Simulation summary

At the GGA-PBE level, Cr3FeSi4 [R3] (+3.6% biaxial strain in the (0001) plane, other dimensions held) (remark: doubtful) shows an energy relative to the unstrained cell of 41.30 meV/atom. According to RPBE, ordered HgS$_{0.25}$Te$_{0.5}$Se$_{0.25}$ [Pmm2, No. 25] has a formation energy of -0.3 eV/atom. At the GGA-PBE level, Co1 Mo1 [R-3m, No. 166] (fixed MoRu cell) shows a density of states within about 0.2 eV of the Fermi level of 1.412 states/eV per atom, a mean Fermi velocity of 3.580 10⁵ m/s, a spin polarisation near the Fermi level of -18.80 %, a largest spin moment on one atom of 1.265 μB, a Drude plasma energy (mean over directions) of 6.660 eV and a Drude plasma energy (in the basal plane) of 7.033 eV. At the GGA-PBE level, BaPbTi2O6 [Amm2] (+0.75% biaxial strain in the (001) plane) shows a mean electron effective mass of 0.87 m_e. At the GGA-PBEsol level, ordered Al$_{0.5}$InGa$_{0.5}$S$_3$ [R3, No. 146] shows a hole mass (harmonic mean over directions) of 0.632 m_e. At the PBE+D3 level, Al5 N1 P4 [Imm2, No. 44] shows a formation energy of -0.7 eV/atom. According to r2SCAN+rVV10, Ga4PAs3 [Amm2] has a mean electron effective mass of 0.09 m_e. Experimentally, GaP0.25As0.75 (alloy, F-43m) has an electron mass of 0.15 m_e (5.7e+18 carriers per cm³, 300 K, n-type, reflectivity and Faraday rotation). According to PW91, Mg2 Sc1 V1 [Pmmm, No. 47] (ferromagnetically ordered) has a formation energy of 0.2 eV/atom. At the PET-OMat-S (machine-learned potential) level, Sn4S5Se3 [Cm] (-1.5% biaxial strain in the (001) plane) shows an energy relative to the unstrained cell of 3.191 meV/atom and a mean in-plane stress, positive in tension of -1.390 GPa. According to GGA-PBEsol, As1 Ga3 Sb2 [Imm2, No. 44] has a shear modulus (Hill average) of 33.55 GPa, a Young's modulus (Hill average) of 83.87 GPa, a Poisson's ratio (Hill average) of 0.250, a Vickers hardness (empirical estimate) of 5.067 GPa, a longitudinal speed of sound in a polycrystal of 4.276 km/s and a transverse speed of sound in a polycrystal of 2.470 km/s. At the r²SCAN level, alpha-V$_2$O$_5$ (under biaxial strain of +3% in the (100) plane, other dimensions fixed) shows a mean distance to the nearest neighbour of 1.702 Å, a shortest distance from O to its first shell of neighbours of 1.589 Å and a longest distance from O to its first shell of neighbours of 2.090 Å. At the r2SCAN+rVV10 level, Bi2Te3-type In2Te3 [R-3m] (remark: doubtful: it includes the strain energy of another functional's geometry) shows a formation energy of -0.4 eV/atom. Experiment gives In2Te3 (F-43m) a formation enthalpy of -191.7 kJ/mol, or -0.3974 eV/atom. At the revPBE level, Cs2 F6 Hf1 [P-3m1, No. 164] shows a hole mass (harmonic mean over directions) of 2.642 m_e. According to GGA-PBEsol, Mn1 Ni6 Pt1 [P4/mmm, No. 123] (-1% [110] uniaxial strain) has a volume of 11 Å³/atom. At the GGA-PBEsol level, ordered Ge$_{0.7}$Si$_{0.3}$ [R3m, No. 160] shows a mean electron effective mass of 0.21 m_e. At the GGA-PBE level, ordered W$_{0.125}$Mo$_{0.875}$N [P3m1, No. 156] ((0001) in-plane biaxial strain of -3%) shows a density of states within about 0.4 eV of the Fermi level of 0.452 states/eV per atom, an energy relative to the unstrained cell of 38.03 meV/atom and a mean in-plane stress, positive in tension of -19.79 GPa. According to DFT-LDA, TiO2 [Fm-3m] (on the lattice of ZrO2) has a calculated smallest direct gap of 1.411 eV. When unstrained TiO2 (anatase, I41/amd) is measured, the smallest direct gap is 3.5 eV. At the MACE-MPA-0 (machine-learned potential) level, RuNiCu2 [Pmm2] shows a shear modulus (Hill average) of 64.13 GPa, a Young's modulus (Hill average) of 170.4 GPa, a Poisson's ratio (Hill average) of 0.329, a longitudinal speed of sound in a polycrystal of 5.096 km/s, a transverse speed of sound in a polycrystal of 2.574 km/s and an elastic Debye temperature of 372.2 K. At the GGA-PBE level, cubic SrTiO3 [Pm-3m] (+2.4% biaxial strain in the (001) plane) shows a lowest optical phonon at the zone centre (negative if imaginary) of -237.8 cm⁻¹ and a mean electronic relative permittivity of 6.412. In the lab, unstrained SrTiO3 (perovskite, Pm-3m) shows an electronic permittivity of 5.2. According to PW91, w-BN [P63mc] (+1.5% biaxial strain in the (10-10) plane) has a mean electronic relative permittivity of 4.622 and a long-wavelength refractive index (mean over directions) of 2.150. In experiments on unstrained BN (cubic, F-43m), the electronic permittivity is 4.5 (300 K). In experiments on unstrained BN (phase not stated), the refractive index is 2.14 (ceramic, at 1e+06 nm, at 300 GHz, partly sample-dependent). According to GGA-PBE, Ni1 Pd1 Si2 [Pmn2$_1$, No. 31] (+2.4% [010] uniaxial strain) has a density of states within about 0.2 eV of the Fermi level of 0.276 states/eV per atom. At the WC level, InAlO3 [C2/m] (remark: doubtful) shows a hole mass (harmonic mean over directions) of 4.517 m_e. At the HSE06@PBE level, Ca1 Mo1 O6 Sr2 [Fm-3m, No. 225] shows a calculated smallest direct gap of 3.973 eV. As measured, Ca1 Mo1 O6 Sr2 (P21/c) has an optical gap of 2.7 eV (at room temperature, from the onset of optical absorption). According to GGA-PBE, Hf1 O6 Ru1 Sn2 [C2/m, No. 12] has a formation energy of -1.7 eV/atom.